Simulation summary

Crystal & Space group & System & Functional & Remark & Result & experimental value \\
\hline
GeSn3O8 & P2/m & - & DFT-PBEsol & - & m$_{e}$* 0.18 m_0 & - \\
hafnium silicon selenide & #129 & - & PET-OMat-S (machine-learned potential) & without LO-TO splitting & highest-frequency Γ mode without LO–TO splitting 327 cm-1 & - \\
Al$_{6}$Sn$_{4}$TiHf & #121 & - & v2-sregTM & - & density of states within about 0.4 eV of the Fermi energy 0.381 states/eV per atom & - \\
IrMo$_{3}$Ta$_{4}$ & #47 & (001) in-plane biaxial strain of +2.4% & DFT-r2SCAN & - & density of states within about 0.2 eV of the Fermi energy 0.549 states/eV per atom; strain energy 20.79 meV/atom; mean in-plane stress (negative in compression) 8.007 GPa & - \\
C6H6BIO2 & P-1 & at 1 GPa & rVV10 & - & average volume per atom 10.9 Å³ per atom & C6H6BIO2 (P-1) at ambient pressure: volume = 12.37 Å³/atom (193 K, diffraction) \\
ScMnAsO & P4/nmm & spins parallel & DFT (LDA) & - & calculated energy band gap 0.00 eV & - \\
α-Bi$_{2}$SeO$_{5}$ & #39 & (010) in-plane biaxial strain of +3% & r2SCAN+D3(BJ) & - & a-axis lattice constant 11.70 Å; unit-cell parameter b 15.94 Å; unit-cell edge length c 5.644 Å; density ρ 7.281 g/cm³; average nearest-neighbor distance 1.927 Å; d$_{min}$(Se–first shell) 1.701 Å & Bi2SeO5 (Aem2): a = 11.425, b = 16.244, c = 5.487 Å (293 K, diffraction, on the paper's own axes) \\
NbTiSb & #139 & - & DFT-PBEsol & without LO-TO splitting & highest-frequency Γ mode without LO–TO splitting 263 cm-1 & - \\